{"compound": "BaAgBi intermetallic", "space_group": "No. 194", "system": "substitutional Rb impurity at the Ba site (Rb_{Ba}), 1 of 8 replaced", "method": "PBEsol", "substitution energy [eV]": 1.67}
{"compound": "cadmium monoantimonide", "space_group": "No. 61", "system": "(001) slab, 4.4 Å thick film", "method": "PBE", "surface energy [J/m²]": 0.27}
{"compound": "α-gallia", "system": "(0001) slab, 11.2 Å thick film", "method": "r2SCAN+D3(BJ)", "remark": "doubtful: it includes the strain energy of another functional's geometry", "surface energy [J/m²]": 1.73}
{"compound": "lithium aluminum disulfide", "space_group": "No. 156", "system": "(11-20) slab, 5.6 Å thick film", "method": "PBEsol", "electron affinity [eV]": 3.49}
{"compound": "Sr3HfTaNbO9", "space_group": "Amm2", "method": "PBEsol", "density of states within about 0.4 eV of the Fermi level [states/eV per atom]": 0.183}
{"compound": "iron titanium sulfide FeTi2S4", "space_group": "No. 12", "system": "(001) slab, 15.0 Å thick film", "method": "PBE", "remark": "doubtful", "density of states within about 0.2 eV of the Fermi level [states/eV per atom]": 0.576}
{"compound": "Sn2Ge5Si", "space_group": "Pm", "method": "r2SCAN", "remark": "doubtful: it includes the strain energy of another functional's geometry", "formation energy [eV per atom]": 0.08}
{"compound": "PdNiGeSi", "space_group": "P21", "method": "PBEsol", "volume [Å³ per atom]": 13.9}
{"compound": "sodium lithium thallium telluride NaLi2TlTe3", "space_group": "No. 123", "method": "PBE", "remark": "doubtful", "density of states within about 0.4 eV of the Fermi level [states/eV per atom]": 0.414}
{"compound": "full-Heusler MnRh2Ti", "system": "neutral Mn-on-Rh antisite defect (Mn_{Rh}), 32-atom supercell", "method": "PBEsol", "density of states within about 0.4 eV of the Fermi level [states/eV per atom]": 0.550, "spin polarisation near the Fermi level [%]": 25.76, "net spin moment of the cell [μB]": 37.88, "largest spin moment on one atom [μB]": 3.638}
{"compound": "GeHfSi3Ti", "space_group": "No. 5", "system": "neutral B in an interstitial position (B_{i}), relative to the pure elements, supercell of 36 atoms", "method": "r2SCAN+SOC", "remark": "doubtful: it includes the strain energy of another functional's geometry", "formation energy [eV]": 0.76}
{"compound": "MoS3SeW", "space_group": "No. 156", "system": "neutral W-on-Mo antisite defect (W_{Mo}), relative to the pure elements, supercell of 24 atoms", "method": "PBE+D3(BJ)", "formation energy [eV]": 0.14}
{"compound": "MgCdZnTe3", "space_group": "P63mc", "system": "(10-10) surface, 11.6 Å film", "method": "MACE-MPA-0+D3(BJ) (machine-learned potential)", "surface energy [J/m²]": 0.34}
{"compound": "MnBiSbTe4", "system": "Si substituting for Sb in a sheet, 1 in 4", "method": "PBE", "remark": "doubtful", "work function [eV]": 4.39}
{"compound": "B3 beryllium selenide", "method": "PBE", "mean electronic relative permittivity": 6.006, "long-wavelength refractive index (mean over directions)": 2.451, "birefringence (extraordinary less ordinary index)": 0.000, "experimental value": "electronic permittivity 6.1"}
{"compound": "cesium scandium fluoride CsScF4", "space_group": "No. 119", "system": "(100) slab, 16.2 Å thick film", "method": "optB88-vdW", "ionization potential [eV]": 8.18}